Computed values

At the DFT (r2SCAN) level, intermetallic Ru5Ir (space group No. 189) shows a mass per unit volume of 14.19 g/cm³, an E_hull (compound itself excluded from the hull) of 0 meV atom⁻¹, an atomization energy per atom of 6.47 eV per atom and a N(EF) of 0.72 per eV per atom.

At the a Pourbaix diagram (r2SCAN, with tabulated energies of ions and oxides) level, Al2SnO5 (space group Cmcm) (pH: 7) shows an aqueous decomposition free energy ΔG_pbx at 1.23 V and pH 7 of 0.11 eV per atom, a fraction of atoms, not counting oxygen and hydrogen, that pass into solution or the gas phase at pH 7 and a potential of 1.23 V of 0.00 % and a volume ratio of oxygen-containing solid products to the parent phase at pH 7 and 1.23 V of 1.5.

Measurements on Li3BN2 (α, tetragonal, P42212) find a density of 1.747 g/cm³ (calculated from X-ray cell). According to DFT (r2SCAN), alpha-lithium nitridoborate has a mass per unit volume of 1.77 g/cm³, an E_hull (compound itself excluded from the hull) of -208 meV atom⁻¹ and an atomization energy per atom of 4.37 eV per atom.

According to r2SCAN0, the barium strontium calcium oxide Ba24Sr7CaO32 (space group No. 160) has a computed bandgap energy of 4.50 eV.

At the DFT (r2SCAN) level, a (101)-oriented surface of intermetallic Nd2CuSn6 (space group No. 65) shows a γ_surf of 0.85 J m-2.

According to DFT (r2SCAN), Mg8NbPd40Sb7 (space group I4/mmm) has an E_form of -0.48 eV per atom.

According to the study of doping limits (r2SCAN, against HSE06's band edges), zircon lutetium orthovanadate has an n-type doping limit below the conduction band minimum of -0.85 eV and a VBM-referenced Fermi energy at the hole-doping limit of 0.91 eV.

At the B3LYP level, the lead aluminum titanium oxide Pb7AlTi8O24 (space group No. 8) shows a magnetization M of 0.00 μ_B/atom.

According to DFT (r2SCAN), Ba2MgAs2 (space group Ibam) (elements: metals) (remark: another defect is cheaper) has an energy cost of the most favourable interchange of two atoms of different species of 2.89 eV.

At the DFT (r2SCAN) level, intermetallic LuCuSn (space group No. 186) shows an E_form of -0.60 eV per atom.

At the DFT (r2SCAN) level, Na5GeAs3 (space group No. 14) shows an incompressibility of 29 GPa.

At the r2SCAN+rVV10 level, Ge7WTe16 (space group No. 82) shows a magnetization M of 0.00 μ_B/atom.